Calculated properties

According to r2SCAN, cementite-type tricobalt carbide has a d ln M/d ln V of 1.00 and a B of 249 GPa. In experiments on it, the bulk modulus is 237 GPa (synchrotron XRD in a diamond anvil cell).
At the r2SCAN level, TaCo3 in R-3m shows a d ln M/d ln V of 1.39 and a B of 253 GPa.
At the r2SCAN level, FeRhCu2 in I-4m2, tetragonal shows a d ln M/d ln V of 0.37 and a B of 188 GPa.
According to r2SCAN, ErCr6Ge6 in Amm2, orthorhombic (remark: 4f moments left out) has a d ln M/d ln V of 1.67 and a B of 81.9 GPa.
According to r2SCAN, La5Al2Sb in I4/mcm, tetragonal has a d ln M/d ln V of 2.19 and a B of 44.5 GPa.
At the r2SCAN level, Sc3Zr2 in C2/m, monoclinic shows a d ln M/d ln V of 0.45 and a B of 67.2 GPa.
At the r2SCAN level, Mn3Co in I4/mmm, tetragonal shows a d ln M/d ln V of 0.73 and a B of 105 GPa.
At the r2SCAN level, Er3CoSi3 in C2/m, monoclinic (remark: 4f moments left out) shows a d ln M/d ln V of 1.41 and a B of 103 GPa.
According to r2SCAN, ZrCo3B in Pm-3m, cubic has a d ln M/d ln V of 4.58 and a B of 185 GPa.
According to r2SCAN, Gd2CoGe2 in C2/m, monoclinic has a d ln M/d ln V of 0.19 and a B of 83.6 GPa.
At the r2SCAN level, LaWFe11 in Imm2 shows a d ln M/d ln V of 0.71 and a B of 134 GPa.
At the r2SCAN level, FePt9Sn2 in P4/mmm, tetragonal shows a d ln M/d ln V of 0.24 and a B of 229 GPa.
At the r2SCAN level, BaFeRuAs2 in I-4m2, tetragonal shows a d ln M/d ln V of 0.60 and a B of 74.6 GPa.
According to r2SCAN, GdCuAs2 in P4/nmm has a d ln M/d ln V of 0.02 and a B of 94.7 GPa.
At the r2SCAN+rVV10 level, Cu3O2(AsF6) in C2/m, monoclinic shows a d ln M/d ln V of 0.01 and a B of 25.4 GPa.
According to r2SCAN, Gd6C3Cl5 in C2/m, monoclinic has a d ln M/d ln V of 0.02 and a B of 47.3 GPa.